compound, space group, case, method, cell volume per atom [Å3/atom], experiment
rhombohedral Zn2SeTe, "R3m, No. 160", -, SevenNet-l3i5 (machine-learned potential), 26.6, -
CsCl-type YZn, -, -, DFT (r2SCAN), 22.7, volume 22.90 Å³/atom (diffraction)
monoclinic Ga3AlN4, "Pm, No. 6", -, RPBE, 11.8, -
orthorhombic LuGe2, "Cmmm, No. 65", biaxially strained by +1% in the (100) plane, DFT-PBEsol, 19.5, -
alpha-elemental tin, "Fd-3m, No. 227", -, SevenNet-0 (machine-learned potential), 36.6, volume 34.19 Å³/atom (diffraction)
monoclinic Si3C2Ge, "Cm, No. 8", -, DFT-PBEsol, 13.2, -
full-Heusler AlFe2Nb, -, -, MACE-MPA-0 (machine-learned potential), 13.0, -
Zr2TaNbN4, Pmm2, -, optB88-vdW, 11.5, -
L12 AuNi3, -, -, DFT (r2SCAN), 12.4, -
orthorhombic Hg2TeS, "Fmmm, No. 69", under 4 GPa pressure, PET-OMat-S (machine-learned potential), 24.5, -
rhombohedral InBSb2, "R3m, No. 160", -, DFT-PBE, 27.3, -
cubic PbK2ClF6, "Fm-3m, No. 225", under 0.5 GPa pressure, PET-OMAD-S (machine-learned potential), 20.6, -
hexagonal MoWTe4, "P-6m2, No. 187", -, r2SCAN+rVV10, 25.7, -
monoclinic Zn3STe2, "Cm, No. 8", biaxially strained by -1.5% in the (010) plane, PET-OMat-S (machine-learned potential), 25.7, -
alpha-molybdenum diboride, "P6/mmm, No. 191", biaxially strained by -2% in the (0001) plane, DFT-PBEsol, 8.5, unstrained MoB2 (P6/mmm): volume 8.36 Å³/atom (diffraction)
trigonal NaPSeTe, "P3m1, No. 156", under 4.5 GPa pressure, MACE-MPA-0 (machine-learned potential), 28.2, -
LaRhGa3, I4mm, -, DFT (r2SCAN), 19.8, -
tetragonal Al2In, "I4/mmm, No. 139", under 12 GPa pressure, PET-OMAD-S (machine-learned potential), 16.8, -
hexagonal Pt3Ta3Ge2Si, "P-6, No. 174", -, MACE-MPA-0 (machine-learned potential), 15.9, -
HfMoN2, Pmm2, -, DFT-PBEsol, 10.7, -
monoclinic PdPtGeSi, "P2_1/m, No. 11", biaxially strained by +1% in the (100) plane, DFT-PBEsol, 15.6, -
tetragonal CuLiO, "I4/mmm, No. 139", -, DFT-PBEsol, 11.1, volume 11.50 Å³/atom (diffraction)
HfNb4C2N3, R3m, at 8 GPa, DFT-PBEsol, 10.6, -
CoPtAsI, P3m1, -, DFT-PBE, 19.7, -